DFT results

## Li2BN2 (I4/mmm)
PBE results
ρ: 1.40 g cm⁻³
signed distance to the hull of all other phases (positive above): 373 meV per atom
cohesion energy: 4.47 eV/atom
electronic DOS g(EF): 0.45 per eV per atom

## aluminum phosphate (C2/c, #15)
r2SCAN results
ρ: 1.48 g cm⁻³
signed distance to the hull of all other phases (positive above): 22 meV per atom
cohesion energy: 5.89 eV/atom
observed: AlPO4 (phase not stated): density = 2.59 g/cm³ (288 to 298 K)

## Cs2Pd2Pt(0001) surface (P-3m1, #164)
r2SCAN results
workfunction: 1.84 eV

## Si: silicon with 1 F, 1 Sb and 1 Si added, structure 49f7c3
Our DFT code (PBEsol) results
energy relative to the starting structure: 0.53 eV

## La3CuGeSe7 (P6_3, #173)
r2SCAN results
G: 29 GPa
elastic modulus (E): 73 GPa

## MoS2, doped with 10^18.7 cm⁻³ Nb, grown at 650 °C with anion share 1
Our DFT code (r2SCAN) results
log10 of the hole concentration in cm⁻³: 18.19
base-10 logarithm of the equilibrium solubility in cm⁻³: 20.31
supersaturation Δμ: -0.672 eV

## Ba2LaNbO6 (R-3, #148)
r2SCAN results
net magnetization: 0.00 μB per atom

## PdHf2S6 (P-3m1, #164), neutral vacant sulfur site
r2SCAN+rVV10 results
ΔM_tot per vacancy: 0.00 Bohr magnetons

## Be2Al3As3I4 (C2, #5)
HSE06+D3 results
enthalpy of formation: -0.55 eV/atom

## PdWS2 (P63mc), (0001) surface
r2SCAN+rVV10 results
remark: perhaps lowered by a distortion
γ_surf: 0.88 J/m²

## WS2:Nb (N_Nb = 10^20.7 cm⁻³, T_growth = 1100 °C, anion share = 0.88)
VASP (PBEsol with hybrid band edges) results
log10 of the hole concentration in cm⁻³: 20.70
supersaturation Δμ: 0.105 eV

## gamma′-TiCo3
r2SCAN results
volume per atom: 11.5 Å3/atom
observed: volume = 11.38 Å³/atom (diffraction)

## Sr2LaF7 (Imm2, #44)
r2SCAN results
ρ: 5.00 g cm⁻³
signed distance to the hull of all other phases (positive above): 63 meV per atom

## CuGa5Se8 (P-42m, #111)
r2SCAN+rVV10 results
volume per atom: 23.4 Å3/atom

## F–Si–O–Si(O)(O)–F dimer structure under +1% strain
PBE results
energy cost of strain and steric crowding: 0.18 eV per dimer
IP: 6.17 eV

## Ru: the Ru(0001) surface with 1 Cl, 1 O and 2 H added, structure ebb8b1
Our DFT code (PBEsol) results
energy relative to the starting structure: -0.25 eV

## Sr4Ca2Se3Cl6 (P31m)
r2SCAN results
self-trapping energy for holes: 0.43 eV
hole polaron level above the VBM: 1.51 eV
activation energy for hole hopping: 0.15 eV

## LuU2Zr2C5 (R-3m, #166)
r2SCAN results
ρ: 10.23 g cm⁻³
signed distance to the hull of all other phases (positive above): 17 meV per atom
cohesion energy: 7.11 eV/atom
electronic DOS g(EF): 0.25 per eV per atom

## β-AuCd(110) surface
r2SCAN results
γ_surf: 0.78 J/m²

## GaAs, doped with 10^17.35 cm⁻³ Mg, grown at 720 °C with anion share 0.4 and 10^−1 bar of hydrogen, annealed at 550 °C
HSE (33% exact exchange) defect energies in mass action results
remark: an upper limit
log10(compensating charge concentration [cm^-3]): 12

## Mg2Pd3Ga2Sn2(0001) surface (P3m1, #156)
RPBE results
remark: relaxed again to a volume 11% larger than its try's
hydrogen adsorption energy calculated with the RPBE functional: 0.33 eV
energy of adsorption of CO (GGA-RPBE): -0.34 eV
DFT-RPBE adsorption energy of atomic hydrogen minus that of CO: 0.68 eV

## Si with 10% Ge, doped with 10^20.22 cm⁻³ Ga, grown at 900 °C
VASP (PBEsol with hybrid band edges) results
log10 of the hole concentration in cm⁻³: 20.22
base-10 logarithm of the equilibrium solubility in cm⁻³: 19.64
supersaturation Δμ: 0.289 eV

## TiC on 2.1 nm HfO2 and 0.7 nm SiO2, oxygen plane with 3 C, contact plane with 3 Hf and 1 Ta
PBEsol interface line-up with HSE06 oxide band edges results
EWF: 4.60 eV

## {Ca11Y1}[Al8](Si11Al1)O48:Ce
PBEsol results
host lattice parameter: 11.860 Å

## SmPtGe (Pnma, #62)
r2SCAN results
volume per atom: 20.2 Å3/atom

## SiO2 molecular sieve with the ATO structure at 8 bar and 340 K, CF4 alone
Our DFT code (PBE-D4) results
−ΔH_ads: 34.7 kJ/mol
intracrystalline diffusion barrier: 0.960 RT
log₁₀ of Henry's constant KH in mmol/(g·bar): 0.667

## ordered Hf0.5Ti0.5N (Pmmn, #59)
r2SCAN results
enthalpy of formation: -1.90 eV/atom

## NiPtGe (P4/nmm, #129)
r2SCAN results
ρ: 13.31 g cm⁻³
cohesion energy: 5.11 eV/atom
electronic DOS g(EF): 0.13 per eV per atom

## CdP2H6I2 (P2_1/c, #14)
r2SCAN+rVV10 results
ρ: 3.34 g cm⁻³
signed distance to the hull of all other phases (positive above): -21 meV per atom
cohesion energy: 2.54 eV/atom

## F on a 3-fold site neighboring Y in a 2 nm HfO2 film over a 1 nm SiO2 interfacial layer with a +0.2 V dipole layer
VASP (PBEsol, Makov-Payne) results
BE: 0.518 eV
base-10 logarithm of the threshold voltage drift in millivolts: -1.08
log10 of the gate leakage J_leak in A cm⁻²: -2.00
common logarithm of the RTN level in µV: 1.73

## Pd4P(201) surface (P-42_1c, #114)
r2SCAN results
γ_surf: 1.49 J/m²

## F|Ge1Si1|CN at +3% strain with 20×10¹² holes per cm²
Quantum ESPRESSO (PBE, charged gate) results
Stark shift ΔEg: 22 meV
capacitive effective thickness: 1.76 nm